DFT results

| compound | symmetry | case | lab value | functional | remark | result |
|---|---|---|---|---|---|---|
| WMo3S4Se4 | P3m1 | +2% biaxial strain in the (0001) plane | - | PBE0@PBE | - | calculated smallest direct gap 1.828 eV |
| α-SnO | P4/nmm | -0.75% biaxial strain in the (001) plane | unstrained SnO (P4/nmm): volume = 17.46 Å³/atom (diffraction) | PBE+D3(BJ) | - | volume 17.3 Å³ per atom |
| AlCGaO | P3m1 | uniaxial strain ∥ [0001]: +3.6%, transverse dimensions constant | - | DFT (LDA) | - | density of states within about 0.2 eV of the Fermi level 0.092 states/eV per atom |
| GeHfN₈Si₄ | Pm | biaxially strained by +2.4% in the (001) plane, cell otherwise fixed | - | SevenNet-l3i5 (machine-learned potential) | - | energy relative to the unstrained cell 17.20 meV/atom; mean in-plane stress, positive in tension 9.251 GPa |
| Cu₂NiPt | C2/m | at 3 GPa | - | PET-OMat-S (machine-learned potential) | without LO-TO splitting | top optical phonon 261 cm⁻¹ |
| AlBiO₃ | R3m | -1.2% equibiaxial strain in (0001) | unstrained AlBiO3 (perovskite, R3c): density = 8.201 g/cm³ (from unit-cell volume) | DFT-r2SCAN | - | lattice constant a 5.305 Å; lattice constant c 6.739 Å; density 8.613 g/cm³; mean distance to the nearest neighbour 1.935 Å; strain normal to the (0001) plane 0.320 % |
| ScSbSe3 | R3m | - | - | PET-OMAD-S (machine-learned potential) | - | elastic constant C11 61.84 GPa; elastic constant C12 24.04 GPa; elastic constant C13 11.29 GPa; elastic constant C33 30.83 GPa; elastic constant C44 0.79 GPa |
| AlInP₂ | P-4m2 | - | - | DFT (LDA) | without LO-TO splitting | top optical phonon 420 cm⁻¹ |
| HfO₈Ti₂V | Cmmm | - | - | DFT-PBEsol | - | volume 10.7 Å³ per atom |
| Mg3FeSi2O8 | Pmc21 | +2.25% uniaxial strain along [010], other dimensions held | - | DFT-PBEsol | - | largest spin moment on one atom 3.575 μB; energy relative to the unstrained cell 4.412 meV/atom; uniaxial stress, positive in tension 6.347 GPa |
| cubic double perovskite GaO₆SbSr₂ | - | +2% equibiaxial strain in (110) | - | rSCAN | - | mean electron mass 0.21 electron masses |
| AlGa₂P₂Sb | Imm2 | - | - | DFT-PBEsol | - | longest distance from Ga to its first shell of neighbours 2.579 Å |
| Cd₂HgS₃ | I-4m2 | -1% equibiaxial strain in (001) | - | Stillinger-Weber (force field) | - | volume 24.6 Å³ per atom |
| Ag2Nb3S6Te | Amm2 | +3% biaxial strain in the (001) plane | - | PET-OMAD-S (machine-learned potential) | - | volume 19.8 Å³ per atom |
| Br₂CdGeO₂ | Pmm2 | - | - | PBE+D3(BJ) | - | volume 19.1 Å³ per atom |
| MoPtSi₄Ti₂ | Pm | - | - | PET-OMAD-S (machine-learned potential) | - | lowest optical phonon at the zone centre (negative if imaginary) 83.94 cm⁻¹ |
| CaFeLa₂O₆ | R-3 | +1% strain applied along the [0001] axis | - | DFT-PBE | - | net moment 0.20 μB per atom |
| Fe₂NiPt | P4mm | +3% strain applied along the [001] axis | - | DFT-PBEsol | - | volume 12.3 Å³ per atom |
| Mg5S3Se2 | R3m | - | - | DFT-PBEsol | - | hole mass (harmonic mean over directions) 0.733 m_e |
| CuAu-I ordered As₂GaIn | P-4m2 | - | - | MACE-MPA-0 (machine-learned potential) | - | lowest optical phonon at the zone centre (negative if imaginary) 64.98 cm⁻¹ |
| CaCuH₃ | Pm-3m | - | - | DFT-PBEsol | - | bulk modulus 83 GPa |
| CaS₆SnY₂ | P-6m2 | - | - | PET-OMat-S (machine-learned potential) | without LO-TO splitting | top optical phonon 349 cm⁻¹ |
| fluorite-type O₂Si | - | - | O2Si (P3221): volume = 12.58 Å³/atom (298 K, diffraction) | PBE+D2 | - | volume 7.9 Å³ per atom |
| FHZr₂ | P-4m2 | at 6 GPa | - | MACE-MPA-0 (machine-learned potential) | - | volume 14.2 Å³ per atom |